DFT results

formula  symmetry  functional  remark  heat of formation [eV/atom]  experiment
Zr₂Al₃  Fdd2  r²SCAN  -  -0.58  formation enthalpy = -270 kJ/mol (Knudsen effusion)
ordered YHf₀.₇₅Zr₀.₂₅P  C2/m  r²SCAN  -  -1.13  -
Sr₅Bi₂O₂  P4/mmm  HSE06  -  -1.80  -
Pb₂BO₃Br  P321  PBEsol  -  -1.69  -
WRuPtNi  I4̄m2  PET-OMat-S (machine-learned potential)  -  -0.16  -
MgMoO₄  I4₁/a  HSE06  -  -2.21  MgMoO4 (C2/m): formation enthalpy = -335.5 kcal/mol (298 K)
Sr₂OS  R3̄m  HSE06  doubtful: two programs disagree under PBEsol  -2.44  -
MgTe  Fm-3m  RPA@r2SCAN  -  -1.06  MgTe (P63mc): formation enthalpy = -208 kJ/mol (powder, tabulated experimental enthalpy)